DFT results

At the r²SCAN+rVV10 level, Sr2MgBi2 (space group Cmc2_1) shows a volume of 35 Å³ per atom.

At the r²SCAN level, Zr4FeCo (space group I422) shows a volume of 19 Å³ per atom.

According to r²SCAN, Al7IrW12O48 (space group P1) has a volume of 16 Å³ per atom.

According to r²SCAN, DyCuSi (space group P6_3/mmc) has a volume of 18 Å³ per atom. In experiments on it, the volume is 18.40 Å³/atom (diffraction).

According to r²SCANh, Ag8Zn3Sc4VF28 (space group P-1) has a volume of 14 Å³ per atom.

At the r²SCAN level, La2Pt4ZnSi3 (space group P-4m2) shows a volume of 18 Å³ per atom.

According to r²SCAN+rVV10, BiSbTe (space group P3m1) has a volume of 33 Å³ per atom.

According to r²SCAN, α-P4S5 has a volume of 26 Å³ per atom. Measurements on P4S5 (P21/m) find a volume of 23.20 Å³/atom (diffraction).